Computed values

Compound, Space group, experiment, Theory, Polycrystalline shear modulus G [GPa], E_iso [GPa], Isotropic Poisson's ratio, Elastic stiffness c11 [GPa], Elastic stiffness c12 [GPa], Elastic stiffness c13 [GPa]
cubic perovskite TiEuO3, -, "Young's modulus 280 GPa (from the resonant ultrasound elastic moduli of Li et al.), C11 307.2 GPa (cubic perovskite, single crystal, 288 K, resonant ultrasound spectroscopy), C12 107.1 GPa (at 288 K, by resonant ultrasound spectroscopy, on a single crystal)", optB86b-vdW, 107, 269, 0.262, 354, 106, 106
akimotoite (MgSiO3), R-3, "shear modulus 132 GPa (akimotoite), Poisson's ratio 0.24 (akimotoite), C11 472 GPa (ilmenite structure, 298 K), C12 168 GPa (ilmenite structure, 298 K), C13 70 GPa (ilmenite, single crystal); MgSiO3 (phase not stated): Young's modulus 90 GPa (ceramic)", HSEsol, 138, 342, 0.242, 480, 161, 86.8
LaB6, Pm-3m, "Young's modulus 479 GPa (CaB6 type), Poisson's ratio 0.2, C11 474 GPa (single crystal, 200 K, ultrasonic), C12 18.2 GPa (single crystal, 300 K, sound velocity)", LDA, 142, 341, 0.201, 510, 29.8, 29.8
wurtzite ZnO, P63mc, "shear modulus 45 GPa (wurtzite), Young's modulus 122 GPa (single crystal), Poisson's ratio 0.356 (wurtzite, single crystal, average computed from measured stiffnesses), C11 209.7 GPa (zincite, single crystal, 298 K), C12 121.1 GPa (single crystal, 300 K), C13 105.1 GPa (single crystal, 300 K)", r²SCAN+D4, 41.1, 113, 0.377, 212, 132, 117
alpha-Sc, -, "shear modulus 29.1 GPa (α, close-packed hexagonal, 300 K), Young's modulus 74.4 GPa (CRC handbook value), Poisson's ratio 0.279 (polycrystal, 295 K), C11 98.6 GPa (single crystal, 300 K), C12 44.8 GPa (single crystal, 300 K), C13 29.4 GPa (α, close-packed hexagonal, single crystal, 300 K)", PBE0, 43.8, 106, 0.209, 121, 44.9, 17.6
hcp Cd, -, "shear modulus 23 GPa (static), Young's modulus 49.9 GPa (isotropic), Poisson's ratio 0.3 (hexagonal, polycrystal), C11 115.8 GPa (hcp, single crystal), C12 40.4 GPa (hcp, single crystal, 298 K), C13 41 GPa", PBE0, 32.9, 81.5, 0.238, 125, 33.6, 33.3
NaCl-type CaSe, -, -, r²SCANh, 36.5, 88.9, 0.217, 117, 20.0, 20.0
ilmenite FeTiO3, R-3, -, RPBE, 55.9, 149, 0.335, 269, 136, 91.6
rocksalt ZrN, -, "shear modulus 159 GPa (NaCl type), Young's modulus 500 GPa (cubic), Poisson's ratio 0.22 (sound velocity), C11 471 GPa (295 K, neutron scattering), C12 88 GPa (295 K, neutron scattering)", r²SCAN, 157, 392, 0.252, 555, 119, 119
2H-MoSe2, P63/mmc, "C11 191 GPa (single crystal, micro-Brillouin light scattering), C12 49 GPa (single crystal, micro-Brillouin light scattering)", revTPSS, 28.7, 66.7, 0.161, 179, 37.2, 3.2
orthorhombic MnEuO3, -, -, BLYP, 66.0, 172, 0.306, 203, 110, 95.6
Bi-I, -, "shear modulus 12 GPa, Young's modulus 31.7 GPa (298 K), Poisson's ratio 0.33 (293 K, isotropic solid), C11 63.5 GPa (single crystal, 301 K, adiabatic), C12 24.5 GPa (4.2 K, ultrasonic pulse echo), C13 25.4 GPa (4.2 K, ultrasonic pulse echo)", vdW-DF3-opt2, 16.3, 42.3, 0.297, 75.5, 23.5, 23.9
FeGdO3, Pnma, -, r²SCAN+rVV10, 86.3, 226, 0.308, 294, 149, 151
Ca4LaO10B3, Cm, -, LDA, 41.0, 109, 0.336, 165, 76.8, 94.1
V2FeO4, Fd-3m, -, GGA-PBEsol, 45.7, 127, 0.389, 241, 167, 167
bcc Fe, Im-3m, "shear modulus 81.6 GPa (293 K, soft), Young's modulus 205 GPa (polycrystal, mean of compiled measurements), Poisson's ratio 0.293 (293 K, soft), C11 237 GPa (α, single crystal), C12 135 GPa (α, single crystal, 298 K)", AM05, 106, 275, 0.297, 326, 174, 174
rock-salt HfC, Fm-3m, "shear modulus 193 GPa (B1 NaCl), Young's modulus 424.4 GPa (ceramic, 298 K, sample density 11.94 g/cm3), Poisson's ratio 0.166 (polycrystal, 95% dense, 298 K), C11 500 GPa, C12 114 GPa (B1 NaCl, 298 K)", r²SCANh, 202, 477, 0.181, 530, 109, 109
HoMnO3, P63cm, -, SCAN, 80.2, 209, 0.302, 241, 121, 135
rutile TiO2, -, "shear modulus 110 GPa (rutile, 298 K), Young's modulus 283 GPa (rutile, ceramic), Poisson's ratio 0.281 (rutile, single crystal, 298 K, Hill average from single-crystal constants, Brillouin scattering), C11 273 GPa (rutile, single crystal, 293 K), C12 177.96 GPa (rutile, single crystal, 298 K), C13 147 GPa (rutile, single crystal)", GGA-PBE, 110, 279, 0.276, 258, 168, 148
Al2BeO4, Pnma, "shear modulus 160 GPa (chrysoberyl, single crystal, 298 K, isotropic average), Young's modulus 470 GPa (chrysoberyl, single crystal, approximate value), Poisson's ratio 0.3", vdW-DF2, 140, 341, 0.220, 386, 109, 87.5
tetragonal Pb2CsBr5, -, -, optB88-vdW, 10.6, 26.7, 0.262, 37.2, 22.6, 10.4
K2Ca(CO3)2, R-3m, -, MS2, 24.2, 62.4, 0.290, 124, 36.8, 28.8
MnSiO3, P21/c, -, revPBE, 24.6, 68.8, 0.398, 217, 87.7, 104
B1 PbTe, -, "shear modulus 21.1 GPa (300 K, ultrasonic pulse-echo), Young's modulus 58 GPa, Poisson's ratio 0.27 (cubic, polycrystal, 293 K), C11 105.3 GPa (altaite, 298 K), C12 7 GPa (single crystal, 300 K)", r²SCAN+rVV10, 27.5, 68.5, 0.245, 125, 4.7, 4.7
YbTe, Fm-3m, -, vdW-DF-cx, 31.1, 76.1, 0.223, 124, 6.6, 6.6
half-Heusler CoZrSb, F-43m, "Young's modulus 207 GPa (half-Heusler, polycrystal, spark plasma sintered, PEM)", r²SCAN+rVV10, 88.2, 221, 0.254, 301, 74.5, 74.5
crednerite MnCuO2, -, -, rVV10, 40.2, 108, 0.342, 108, 56.0, 79.3
siderite (FeCO3), R-3c, "shear modulus 51 GPa (siderite), Poisson's ratio 0.32 (siderite, isotropic polycrystalline average), C11 229 GPa (by Brillouin spectroscopy), C12 112 GPa (by Brillouin spectroscopy), C13 75 GPa (by Brillouin spectroscopy); FeCO3 (siderite, R-3c): Young's modulus 125 GPa (film, 298 K, average, polycrystalline corrosion scale grown on carbon steel, Vickers micro-indentation)", GGA-PBEsol, 48.8, 129, 0.324, 239, 109, 82.1
Co3O4, Fd-3m, "shear modulus 83.7 GPa (polycrystal, 295 K, resonant ultrasound spectroscopy), Young's modulus 219 GPa (polycrystal, 295 K, resonant ultrasound spectroscopy), Poisson's ratio 0.308 (polycrystal, 295 K, resonant ultrasound spectroscopy)", r²SCAN+D4, 89.3, 238, 0.330, 321, 190, 190
1T-TiSe2, P-3m1, "C11 120 GPa (trigonal, single crystal, inelastic neutron scattering), C12 42 GPa (trigonal, single crystal, inelastic neutron scattering)", vdW-DF2, 16.8, 42.4, 0.259, 94.9, 23.0, 10.3
alpha-MoSi2, I4/mmm, "shear modulus 164.8 GPa (tetragonal, sample density 5.991 g/cm3, about 96% dense), Young's modulus 407 GPa, Poisson's ratio 0.167 (tetragonal, sample density 6.041 g/cm3, about 97% dense), C11 410 GPa (C11b, single crystal, 0 K values), C12 104.2 GPa, C13 83.8 GPa", HSE06+D3, 226, 521, 0.156, 480, 140, 106
malayaite (SnCaSiO5), -, -, revPBE, 53.0, 135, 0.278, 136, 62.5, 51.4